Calculated properties

wolframite-type WMgO4 [No. 13], +0.5% biaxial strain in the (001) plane
functional: DFT-r2SCAN
volume: 11.0 Å^3/atom
measured: unstrained WMgO4 (P2/c): volume = 11.00 Å³/atom (diffraction)